DFT results

DFT (PBEsol) run on rhombohedral LiPtF6 (R-3), neutral interstitial fluorine, 32-site supercell finished: DOS near EF (about ±0.4 eV) = 0.593 states/eV per atom
PBE+D3(BJ) run on trigonal In9Ga3Se9TeS2 (P31m) finished: me* = 0.08 m_0
MACE-MPA-0+D3(BJ) (machine-learned potential) run on ScInO3 (R-3) finished: volume = 12.4 Å^3/atom
HSE06@PBE run on orthorhombic Cd2ZnTe3(100) surface (Imm2), 6.7-Å-thick slab finished: calculated minimum direct band gap = 2.287 eV
PET-OMat-S (machine-learned potential) run on orthorhombic CoAuSi2(010) surface (Pmc21), 6.0-Å-thick slab finished: surface energy γ = 1.18 J m⁻²
optB88-vdW run on tetragonal Ti4CN3 (P4/mmm) finished: DOS near EF (about ±0.4 eV) = 0.382 states/eV per atom
BLYP run on trigonal Hf2ZrCN2 (P3m1), neutral hafnium-site vacancy (next to 3 C and 3 N), 24-site supercell finished: DOS near EF (about ±0.4 eV) = 0.169 states/eV per atom
DFT-LDA run on trigonal silver subfluoride (P-3m1), oxygen substitutional on fluorine, on 1 of 9 sublattice sites finished: energy of substitution = 1.71 eV
SCAN run on trigonal Ta2Mo2CN3 (P3m1), neutral molybdenum-site vacancy (site 2 of 2), 32-site supercell finished: DOS near EF (about ±0.4 eV) = 0.360 states/eV per atom
AM05 run on orthorhombic HfZrN(100) surface (Cmmm), 3.7-Å-thick slab finished: calculated bandgap energy = 0.00 eV
AM05 run on orthorhombic Ir2NbVO8 (Pmmm), chlorine substitutional on oxygen (next to 1 Ir and 2 Nb), on 1 of 16 sublattice sites finished: DOS near EF (about ±0.4 eV) = 0.449 states/eV per atom, spin polarization around the Fermi energy = 25.37 %, total spin moment per cell = 1.236 μB, highest spin moment of any atom = 0.813 μB
DFT (PBEsol) run on chalcopyrite silver gallium selenide(110) surface, 6.3-Å-thick slab finished: IP = 5.75 eV
DFT (PBE) run on orthorhombic AlGaAsN (Pmm2) (remark: doubtful: it includes the strain energy of another functional's geometry) finished: mixing energy relative to Ga2AsN and Al2AsN in the P-4m2 structure = -6.310 meV per atom
DFT (PBE) run on AuCu3-type YIn3(111) surface (Pm-3m), 5.4-Å-thick slab finished: calculated bandgap energy = 0.00 eV [measured: bulk YIn3 (Pm-3m): band gap = 0 eV (a metal, no gap)]
PET-OMat-S (machine-learned potential) run on WMo2Ni2 (C2/m), (100) surface, 15.9 Å film finished: surface energy γ = 2.74 J m⁻²
DFT (PBE) run on orthorhombic TiTa2Si6 (C222) finished: formation enthalpy = -0.52 eV/atom
DFT (PBE) run on In2Te2S, sheet finished: unit-cell parameter a = 4.097 Å, avg. NN distance rNN = 2.881 Å, height difference Δz between the highest and lowest atoms = 6.691 Å, average distance between S and its 3 nearest neighbours = 2.901 Å, average distance between Te and its 3 nearest neighbours = 2.877 Å
DFT (PBE) run on hcp cobalt (P63/mmc) finished: magnetic moment = 1.65 Bohr magnetons per atom [measured: saturation moment per atom = 1.72 μB (single crystal, Magnetization curves down to 2.4 K)]
TPSS run on rhombohedral InAlNSb (R3m), selenium substitutional on antimony, on 1 of 7 sublattice sites finished: DOS near EF (about ±0.4 eV) = 0.196 states/eV per atom
DFT (PBEsol) run on GaAl3B2N6 (Cm), neutral N vacancy (site 6 of 6), 36-atom cell finished: maximum atomic displacement in the host lattice = 0.268 Å
r²SCAN+SOC run on TiPtSi (Pnma), (010) surface, 9.4 Å film (remark: doubtful: it includes the strain energy of another functional's geometry) finished: surface energy γ = 2.42 J m⁻²
HSE06@PBE run on monoclinic CdZnTe2(010) surface (Cm), 11.1-Å-thick slab finished: calculated bandgap energy = 2.17 eV
PET-OMat-S (machine-learned potential) run on orthorhombic In2GaAsSb2 (Pmn21), neutral indium-on-gallium antisite defect, 24-site supercell, all Δμ = 0 relative to the elemental phases finished: ΔEf = 0.14 eV
SevenNet-l3i5 (machine-learned potential) run on monoclinic KO3Cl (P21/m), tellurium substitutional on chlorine, on 1 of 8 sublattice sites finished: energy of substitution = -1.85 eV
r2SCAN meta-GGA run on tetragonal HfTiSiGeO8 (I-4m2) (remark: doubtful: it includes the strain energy of another functional's geometry) finished: mixing energy relative to HfTiSi2O8 and HfTiGe2O8 in the I-4m2 structure = -5.423 meV per atom
DFT (PBE) run on orthorhombic Mg3Ag (Immm) finished: average distance between Ag and its 12 nearest neighbours = 3.106 Å
PET-OMat-S (machine-learned potential) run on monoclinic InAlPSb (Pm) finished: formation enthalpy = -0.20 eV/atom
Tersoff (force field) run on orthorhombic Si3C (Imm2) finished: B0 = 145 GPa
r2SCAN meta-GGA run on Ru, (0001) film, about 9 Å thick finished: WF = 5.00 eV
PET-OMAD-S (machine-learned potential) run on AlGaSeS, sheet finished: maximum phonon frequency at Γ (simulation cell) = 426.4 cm^-1, enthalpy of mixing from the two-dimensional end members Ga2SeS and Al2SeS of the same structure type = -32.09 meV per atom
DFT-LDA run on tetragonal PbSnO2 (P4mm) (remark: doubtful: it includes the strain energy of another functional's geometry) finished: formation enthalpy = -1.43 eV/atom
HSE06 hybrid DFT run on wurtzite aluminum phosphide(11-20) surface (P63mc), 11.7-Å-thick slab finished: calculated minimum direct band gap = 2.603 eV [measured: bulk AlP (zincblende, F-43m): smallest direct gap = 3.62 eV (300 K, excitonic gap, photoluminescence)]